PBE0 run on CdHgSeTe in R3m finished: volume = 32.2 Å³/atom
GFN1-xTB (tight binding) run on ZrGeSi4N8 in I-4, #82 finished: volume = 11.2 Å³/atom
PET-OMat-S (machine-learned potential) run on NiBaSi in P213, #198 finished: volume = 23.0 Å³/atom
DFT (r2SCAN) run on TiZrHf2O8 in C2/m, #12 finished: volume = 12.0 Å³/atom
SevenNet-0 (machine-learned potential) run on FeCo5Ga2 in I4/mmm finished: volume = 11.7 Å³/atom
PET-OMat-S (machine-learned potential) run on VHfO4 in C2/m, #12, +0.8% biaxial strain in the (001) plane finished: volume = 13.5 Å³/atom
hybrid DFT (HSE06) run on Al4Cu2Rh in C2/m, #12 finished: volume = 14.1 Å³/atom
PBEsol+SOC run on UFe3B2 in P6/mmm, +3% biaxial strain in the (0001) plane finished: volume = 10.7 Å³/atom; vs lab value: unstrained UFe3B2 (P6/mmm): volume = 11.04 Å³/atom (diffraction)